Simulation summary

When AuIn<sub>4</sub>La<sub>12</sub>Pd (P-62m) is calculated with HSE06, the theoretical bandgap is 0.00 eV.
We ran PBEsol+DMFT on CrIr<sub>3</sub> (P6<sub>3</sub>/mmc) (uniaxially strained by +2.25% along [0001]) and found that its max. long-lived d moment (PM state) is 0.472 μB, its maximum short-time (τ = 0) d-shell moment is 2.092 μB and its quasiparticle mass enhancement is 1.249.
When InMnOSe (P4/nmm) is calculated with r2SCAN+rVV10, the net magnetic moment μ is 0.97 μB/atom.
When BaPd<sub>2</sub>Sb<sub>2</sub>Zr (P-3m1) is calculated with r2SCAN, the electronic density of states near the Fermi level (within about 0.2 eV) is 0.447 states/eV per atom.
When Co7MnNi2 (P3m1) is calculated with MACE-MPA-0 (machine-learned potential), the elastic stiffness coefficient c<sub>44</sub> is 76.84 GPa, the Hill-averaged Poisson ratio is 0.293, the polycrystalline longitudinal sound velocity is 5.894 km/s, the transverse wave speed c<sub>T</sub> in a polycrystalline solid is 3.188 km/s and the θ<sub>D</sub>^el is 478.8 K.
We ran optB88-vdW on NbS<sub>2</sub>SeSnTe (Cm) (remark: doubtful: it includes the strain energy of another functional's geometry) and found that its ΔH<sub>f</sub> is -0.58 eV/atom.
We ran PBEsol on cubic Cl<sub>3</sub>CsHg (Pm-3m) and found that its V/N is 29.4 Å³ per atom. In the lab, it shows a volume of 32.20 Å³/atom (diffraction).
We ran r2SCAN on In5GaTe8 (I-4) (at 0.5 GPa) and found that its volume change is -1.641 %.
We ran OFR2 on PdF2-type NiF2 (Pa-3) (spins parallel) and found that its V/N is 9.9 Å³ per atom. Measurements on NiF2 (P42/mnm) find a volume of 11.12 Å³/atom (diffraction).
When CaInSn (P63/mmc) (at 2 GPa) is calculated with HISS, the electronic density of states near the Fermi level (within about 0.2 eV) is 0.239 states/eV per atom.
When delafossite copper aluminum dioxide (R-3m) (uniaxially strained by +2% along [0001]) is calculated with r2SCAN, the electron effective mass is 0.68 m₀.
We ran r2SCAN+rVV10 on F<sub>3</sub>NiO (C2/m) (-2.4% uniaxial deformation along [010], cell otherwise fixed) and found that its mean nearest-neighbor separation is 1.722 angstrom, its minimum first-shell distance around F is 1.764 angstrom and its maximum distance from F to its first-shell neighbors is 2.015 angstrom.
We ran LAK on AlCrCu (I4mm) (remark: not the ground state; doubtful) and found that its V/N is 12.8 Å³ per atom.
We ran r2SCAN on CrPt<sub>4</sub> (P-1) (biaxially strained by -3.6% in the (100) plane, cell otherwise fixed) and found that its electronic density of states near the Fermi level (within about 0.4 eV) is 1.026 states/eV per atom and its maximum site-projected spin moment is 2.816 μB.
When rutile-type ruthenia ((001)-plane biaxial strain: -3%) is calculated with PBEsol, the electronic density of states near the Fermi level (within about 0.2 eV) is 0.548 states/eV per atom, the strain energy is 27.38 meV/atom and the mean biaxial stress (tension positive) is -14.58 GPa.
When BeTe (F-43m) (-2.4% uniaxial strain along [110]) is calculated with HSE06, the theoretical direct band gap is 4.157 eV, the harmonic mean of the directional hole effective masses is 0.275 m₀, the strain energy is 4.680 meV/atom and the applied uniaxial stress (σ > 0 for tension) is -2.848 GPa. When unstrained BeTe (zinc blende, F-43m) is measured, the smallest direct gap is 4.1 eV (300 K, optical reflection).